Computed values

Task: estimate the HSE06 result for As1 B4 P1 Sb2 (Pmm2, orthorhombic).
Answer: lattice parameter a 3.487 Å, length of lattice vector b 3.489 Å, cell length c 9.921 Å, density 5.403 g/cm³ and mean nearest-neighbor separation 2.116 Å

Q: What does PBEsol give for Mn3 Pt2 (P4/mmm, tetragonal) (remark: not the ground state; doubtful)?
A: The lattice parameter a is 2.813 Å, the cell length c is 17.20 Å, the density is 13.54 g/cm³, the mean nearest-neighbor separation is 2.606 Å, the d_min(Pt–first shell) is 2.649 Å and the maximum first-shell Pt–neighbour separation r_max is 2.813 Å.

Q: What does r2SCAN give for half-Heusler ZrRuTe?
A: The lattice parameter a is 6.292 Å, the density is 8.530 g/cm³ and the mean nearest-neighbor separation is 2.724 Å.

Q: What does r2SCAN give for As2 Si2 Ta1 V1 (P4mm, tetragonal)?
A: The lattice parameter a is 3.446 Å, the cell length c is 7.671 Å, the density is 7.984 g/cm³ and the mean nearest-neighbor separation is 2.559 Å.

Q: What does r2SCAN give for ordered In₀.₄Al₀.₆N (R3m, rhombohedral) (P = 20 GPa)?
A: The lattice parameter a is 3.146 Å, the cell length c is 39.47 Å, the density is 5.605 g/cm³, the mean nearest-neighbor separation is 1.874 Å, the d_min(Al–first shell) is 1.801 Å and the maximum first-shell Al–neighbour separation r_max is 1.905 Å.

Q: What does r2SCAN give for Au1 Ni4 Sc1 (F-43m, cubic) (+1.2% [111] uniaxial strain)?
A: The lattice parameter a is 6.767 Å, the density is 10.22 g/cm³, the mean nearest-neighbor separation is 2.517 Å, the d_min(Au–first shell) is 2.792 Å, the maximum first-shell Au–neighbour separation r_max is 2.954 Å and the mean transverse strain ε_trans is -0.329 %.
When unstrained Au1 Ni4 Sc1 (MgSnCu4 type, F-43m) is measured, a = 6.828 Å (X-ray powder diffraction).

Task: estimate the r2SCAN result for MgHgSn2As3P (P1) (+1.5% biaxial strain in the (001) plane).
Answer: lattice parameter a 6.135 Å, length of lattice vector b 6.178 Å, cell length c 7.262 Å, density 5.397 g/cm³, mean nearest-neighbor separation 2.580 Å and d_min(Mg–first shell) 2.558 Å

Task: estimate the PBEsol result for Ru2O5 (C2/m).
Answer: lattice parameter a 9.475 Å, length of lattice vector b 3.832 Å, cell length c 5.977 Å, density 5.327 g/cm³, mean nearest-neighbor separation 1.878 Å and lattice angle β of the conventional cell 125.9 degrees

Task: estimate the r2SCAN result for K2 O4 Rb1 Re1 (I-4, tetragonal).
Answer: lattice parameter a 6.284 Å, cell length c 7.837 Å, density 4.441 g/cm³, mean nearest-neighbor separation 2.163 Å, d_min(K–first shell) 2.678 Å and maximum first-shell K–neighbour separation r_max 2.702 Å

Q: What does r2SCAN give for Ge1 Hf1 O4 (Cmmm, orthorhombic) (P = 5 GPa)?
A: The lattice parameter a is 6.440 Å, the length of lattice vector b is 6.572 Å, the cell length c is 3.029 Å, the density is 8.162 g/cm³, the mean nearest-neighbor separation is 1.918 Å and the d_min(Ge–first shell) is 1.865 Å.

Task: estimate the HSE06 result for double perovskite LiLa₂RuO₆ (remark: not the ground state).
Answer: lattice parameter a 5.525 Å, length of lattice vector b 5.688 Å, cell length c 9.560 Å, density 6.518 g/cm³, mean nearest-neighbor separation 2.046 Å and lattice angle β of the conventional cell 125.2 degrees
As measured, it has a = 5.553, b = 5.601 Å (295 K, powder X-ray diffraction, on the paper's own axes).

Task: estimate the r2SCAN result for Cs4 P2 Zn1 (R-3m, rhombohedral) (under biaxial strain of +0.8% in the (0001) plane).
Answer: lattice parameter a 6.224 Å, cell length c 27.38 Å, density 3.573 g/cm³, mean nearest-neighbor separation 3.015 Å, d_min(Cs–first shell) 3.524 Å and maximum first-shell Cs–neighbour separation r_max 3.791 Å